Simulation summary

Experiment gives BaNi2P2O8 (R-3) a volume of 11.98 Å³/atom (173 K, diffraction). Calculations on rhombohedral BaNi2P2O8 in R-3, rhombohedral with CHGNet 0.3.0 (machine-learned potential) yield a volume per atom of 12.6 Å3/atom.